Simulation summary

M06-HF run on In₆P₃AsSb₂ (P3m1, no. 156), uniaxial [0001] strain of +2% finished: calculated VBM–CBM gap = 4.07 eV
HSE06 run on NbW₂MoS₈ (P3m1, no. 156), +2.4% [11̄00] uniaxial strain, lateral dimensions fixed finished: calculated VBM–CBM gap = 0.00 eV
PBEsol run on Rh5Co (P-3m1), +0.5% biaxial strain in the (0001) plane finished: calculated VBM–CBM gap = 0.00 eV
PBEsol run on Li₂MnSnSe₄ (I4̄, no. 82), (110) in-plane biaxial strain of +3%, no out-of-plane cell relaxation finished: calculated VBM–CBM gap = 1.02 eV [expt.: unstrained Li2MnSnSe4 (orthorhombic): band gap 2.03 eV]
HSE06 run on Hf₆AlGaN (P3m1, no. 156) finished: calculated VBM–CBM gap = 0.00 eV
HSE06 run on PbHgSe2 (C2/m) finished: calculated VBM–CBM gap = 0.00 eV
r2SCAN run on Ru₄CuAl₅ (P4/mmm, no. 123), uniaxial [100] strain of +1.5% finished: calculated VBM–CBM gap = 0.00 eV
LDA run on SrNbF₆ (Fm3̄m, no. 225), uniaxial [110] strain of -2.4% finished: calculated VBM–CBM gap = 0.00 eV
LDA run on WSSe (P6̄m2, no. 187), biaxially strained by -1% in the (0001) plane finished: calculated VBM–CBM gap = 0.95 eV [expt.: WSSe (P3m1): optical gap 1.89 eV (film, 1 layer, 4 K, reflectance contrast and photoluminescence)]
HSE03+SOC run on NiO₂F (C222₁, no. 20) finished: calculated VBM–CBM gap = 0.00 eV
PBEsol+DMFT run on TiPt₂Se₃Te₃ (P3m1, no. 156) finished: calculated VBM–CBM gap = 0.00 eV
HSE06+D3 run on Sb4As2TeS3 (Cm), +1.6% uniaxial strain along [010], other dimensions held finished: calculated VBM–CBM gap = 0.65 eV